First-principles data

BLYP run on rock-salt SrTe [Fm-3m] finished: atomic volume = 39.9 Å^3/atom
LAK run on CaMgSi [Pnma] finished: atomic volume = 22.6 Å^3/atom [measured: volume = 22.68 Å³/atom (100 K, diffraction)]
PBE0 run on Ba3Bi2TeO9 [P-3c1] finished: atomic volume = 16.4 Å^3/atom [measured: volume = 16.41 Å³/atom (diffraction)]
r²SCAN0 run on wolframite-type magnesium molybdate finished: atomic volume = 10.7 Å^3/atom [measured: MgMoO4 (C2/m): volume = 13.23 Å³/atom (293 K, diffraction)]
rVV10 run on zincblende gallium arsenide [F-43m] finished: atomic volume = 24.2 Å^3/atom [measured: volume = 22.59 Å³/atom (diffraction)]
BLYP run on antimonselite (antimony selenide) (remark: it relaxed far from the starting structure) finished: atomic volume = 47.2 Å^3/atom [measured: volume = 26.92 Å³/atom (diffraction)]
BLYP run on InBiBa2S5 [Cmc2_1] finished: atomic volume = 30.1 Å^3/atom [measured: volume = 27.36 Å³/atom (293 K, diffraction)]
HSE run on sodium sulfite [P-3] finished: atomic volume = 13.3 Å^3/atom [measured: volume = 13.10 Å³/atom (diffraction)]
vdW-DF3-opt2 run on GdAl2 [Fd-3m] finished: atomic volume = 20.3 Å^3/atom
HSE run on Al3Pt2 [P-3m1] finished: atomic volume = 15.9 Å^3/atom
r²SCAN+rVV10 run on rhombohedral titanium trifluoride [R-3c] finished: atomic volume = 13.0 Å^3/atom [measured: volume = 14.53 Å³/atom (diffraction)]
GGA-PBE run on Ga2Y [P6/mmm] finished: atomic volume = 21.1 Å^3/atom [measured: volume = 21.05 Å³/atom (diffraction)]
rVV10 run on strontium carbide-I finished: atomic volume = 19.1 Å^3/atom [measured: volume = 19.09 Å³/atom (diffraction)]
r²SCANh run on P2Se5 [P21/c] finished: atomic volume = 29.4 Å^3/atom [measured: volume = 26.97 Å³/atom (295 K, diffraction)]
HSE run on AlB2-type niobium diboride [P6/mmm] finished: atomic volume = 9.1 Å^3/atom
revPBE+D3 run on monteponite (cadmium oxide) finished: atomic volume = 13.2 Å^3/atom [measured: volume = 12.94 Å³/atom (diffraction)]
r²SCAN+rVV10 run on ZnCs2Ge3S8 [P2_1/c] (remark: it relaxed far from the starting structure) finished: atomic volume = 27.1 Å^3/atom [measured: volume = 27.55 Å³/atom (293 K, diffraction)]
r²SCAN+D4 run on A15 trivanadium silicide finished: atomic volume = 12.7 Å^3/atom [measured: volume = 13.03 Å³/atom (diffraction)]
MACE-MPA-0 (a learned potential that was trained on PBE), at its own relaxed structure and not DFT's run on OsSe2 [Pa-3] finished: atomic volume = 17.9 Å^3/atom [measured: volume = 17.52 Å³/atom (diffraction)]
optB86b-vdW run on SnGaKSe4 [I222] finished: atomic volume = 30.5 Å^3/atom
revPBE run on W10O29 [P2/m] finished: atomic volume = 14.4 Å^3/atom [measured: volume = 13.67 Å³/atom (diffraction)]
r²SCANh run on LaCsP4O12 [P2_1] finished: atomic volume = 16.4 Å^3/atom [measured: volume = 16.23 Å³/atom (293 K, diffraction)]
AM05 run on alpha-manganese molybdate finished: atomic volume = 13.9 Å^3/atom [measured: volume = 14.23 Å³/atom (diffraction)]
GGA-PBE run on MoI2 [Cmce] (remark: it relaxed far from the starting structure) finished: atomic volume = 40.2 Å^3/atom [measured: volume = 34.64 Å³/atom (diffraction)]
r²SCANh run on antiperovskite tetrairon nitride finished: atomic volume = 11.0 Å^3/atom [measured: Fe4N (P-43m): volume = 10.89 Å³/atom (diffraction)]
optB88-vdW run on Mg10Si3O18H4 [Pnn2] finished: atomic volume = 9.1 Å^3/atom [measured: volume = 8.94 Å³/atom (diffraction)]
r²SCAN+rVV10 run on osmium sesquisilicide [Pbcn] finished: atomic volume = 13.9 Å^3/atom [measured: volume = 13.74 Å³/atom (diffraction)]
vdW-DF3-opt2 run on CuLa3GeSe7 [P6_3] finished: atomic volume = 25.3 Å^3/atom [measured: volume = 25.46 Å³/atom (diffraction)]
B3LYP run on sodium hexafluoroaluminate [P2_1/c] finished: atomic volume = 11.9 Å^3/atom [measured: volume = 11.74 Å³/atom (diffraction)]
PBE+D3 run on α-pentatantalum trisilicide [I4/mcm] finished: atomic volume = 15.6 Å^3/atom [measured: volume = 15.76 Å³/atom (diffraction)]
B3LYP run on orthorhombic potassium thioantimonate finished: atomic volume = 31.8 Å^3/atom [measured: volume = 29.12 Å³/atom (diffraction)]
r²SCANh run on A-lanthanum oxide finished: atomic volume = 16.4 Å^3/atom [measured: La2O3 (Ia-3): volume = 18.62 Å³/atom (diffraction)]